[hybrid DFT (HSE06)] LiAlSe2 [Pna21], (010) surface, 12.4 Å film: computed bandgap = 3.98 eV; vs experiment: bulk LiAlSe2 (Pna21): band gap 3.6 eV (powder, optical band gap)
[HISS] triclinic Bi2Br7Rb [P-1], (110) face, 12.7 Å thick: computed bandgap = 3.48 eV
[DFT (r2SCAN)] tetragonal NiPd2 [I4/mmm]: computed bandgap = 0.00 eV
[hybrid DFT (HSE06)] NbMo3Al4 [I4mm]: computed bandgap = 0.00 eV
[DFT (PBEsol)] BaZn2 [Imma]: computed bandgap = 0.00 eV
[hybrid DFT (HSE06)] rhombohedral potassium hexafluoroarsenate [R-3m], (11-20) face, 11.2 Å thick: computed bandgap = 8.16 eV
[MVS] tetragonal ordered K0.5Rb0.5Cl2F [P4/mmm]: computed bandgap = 3.07 eV
[GW (G0W0@r2SCAN)] cubic N4Ta2Zn [Fd-3m]: computed bandgap = 0.85 eV
[DFT (r2SCAN)] monoclinic C2N2Ti5V3 [Cm], (010) face, 10.2 Å thick: computed bandgap = 0.00 eV
[vdW-DF-cx] rhombohedral AuCu5Sn6 [R-3], (11-20) face, 10.8 Å thick: computed bandgap = 0.00 eV
[DFT (LDA)] Ir3Co [I4/mmm], (100) surface, 3.7 Å film: computed bandgap = 0.00 eV
[r2SCAN+SOC] Be2Ru [P63/mmc], (10-10) surface, 3.7 Å film: computed bandgap = 0.00 eV; vs experiment: bulk Be2Ru (phase not stated): band gap 0 eV (a metal, no gap)
[TM] orthorhombic In2Mg5Sr [Immm], (010) face, 13.0 Å thick: computed bandgap = 0.00 eV
[hybrid DFT (HSE06)] orthorhombic ordered In0.6Ga0.4As0.6Sb0.4 [Imm2]: computed bandgap = 0.20 eV
[hybrid DFT (HSE06)] In2Al3P3Sb2 [R3m], (11-20) surface, 4.2 Å film: computed bandgap = 2.33 eV
[hybrid DFT (HSE06)] monoclinic Ag4AlAuCu3 [Cm]: computed bandgap = 0.00 eV
[hybrid DFT (HSE06)] triclinic ordered Si2Se0.5S0.5 [P-1]: computed bandgap = 0.65 eV
[hybrid DFT (HSE06)] AgF4Pd, (100)-oriented slab, t_film ≈ 11 Å, surface ∥ parent {110}_tet, Cl replacing the outermost F: computed bandgap = 0.00 eV
[hybrid DFT (HSE06)] triclinic ordered YGaI2.5Cl1.5 [P1]: computed bandgap = 2.49 eV
[DD-r2SCANH] trigonal ordered MgSe0.5Te0.5 [P3m1]: computed bandgap = 3.35 eV
[DFT (r2SCAN)] tetragonal Al2SeSi [I-42d], (110) face, 8.0 Å thick: computed bandgap = 1.07 eV
[r2SCAN+SOC] monoclinic CSi3Sn2 [Cm], (010) face, 5.8 Å thick: computed bandgap = 0.00 eV
[HSEsol] TiB [Cmcm]: computed bandgap = 0.00 eV; vs experiment: TiB (Pnma): band gap 0 eV (a metal, no gap)
[HISS] tetragonal HfMo4Ta5 [P4/mmm], (101) face, 6.3 Å thick: computed bandgap = 0.00 eV